* ThRe2Al10 (Cmcm), (100) face: r²SCAN surface energy per unit area 1.54 J/m^2
* Nb2SnC MAX phase (P63/mmc): r2SCAN, from the Fermi surface directionally averaged Drude plasma energy 5.43 eV
* BaAu5 (P6/mmm): HSE06, intrinsic part, bands filled at 300 K spin Hall conductivity (HSE06) 113 ħ/e S/cm, HSE06 spin Hall conductivity with spin polarization parallel to the spin current 19 ħ/e S/cm
* TiIrSi (Pnma), (111) face: r²SCAN workfunction 4.39 eV
* MnSn2O6 (P42/mnm): HSE06 computed electronic band gap 2.47 eV
* orthorhombic SrZrO3 (Pnma): PBE0 volume per atom 13.8 A^3/atom [measured: volume = 13.79 Å³/atom (diffraction)]
* Hf4ZnN2 (Cmcm), (130) face: r²SCAN surface energy per unit area 1.87 J/m^2
* Sc2InS4 (Fd-3m): Boltzmann equation in r2SCAN (remark: without scattering by electrons; metallic, and in good metals electrons carry most of the heat; the lattice part leaves out scattering by electrons, so may be too high) max-to-min anisotropy ratio of the phonon thermal conductivity at 300 K from r²SCAN BTE calculations 1.00, lattice thermal conductivity along the least conductive direction at 300 K (r2SCAN) 3.68 W/m·K, directionally averaged lattice thermal conductivity κL at 300 K from the r2SCAN phonon BTE 3.68 W/m·K